Lu1 Ta1 Y1 Zr1 [Pmm2], P = 2 GPa; DFT-PBE; D(E) averaged from about 0.2 eV below to about 0.2 eV above E_F: 1.012 states/eV per atom; mean Fermi velocity ⟨v_F⟩: 2.481 10⁵ m/s
Pt2GeSi [P4/mmm]; DFT-r2SCAN; D(E) averaged from about 0.2 eV below to about 0.2 eV above E_F: 0.393 states/eV per atom; mean Fermi velocity ⟨v_F⟩: 8.496 10⁵ m/s
Cu1 In1 Sn1 [I4mm]; DFT (LDA) (remark: doubtful); D(E) averaged from about 0.2 eV below to about 0.2 eV above E_F: 0.488 states/eV per atom; mean Fermi velocity ⟨v_F⟩: 9.638 10⁵ m/s
Co [Fm-3m], started as fcc; DFT (LDA); D(E) averaged from about 0.2 eV below to about 0.2 eV above E_F: 1.165 states/eV per atom; mean Fermi velocity ⟨v_F⟩: 3.669 10⁵ m/s; degree of spin polarisation around E_F: -66.08 %; maximum spin magnetic moment on a single atom: 1.601 μB; total energy with respect to the body-centered cubic phase: -117.4 meV atom⁻¹; vs observed: Co (cubic close-packed (fcc), nanocrystalline, Fm-3m): ordered moment = 1.8 μB (film, 21.6 nm, for Co, 300 K, SQUID magnetometry)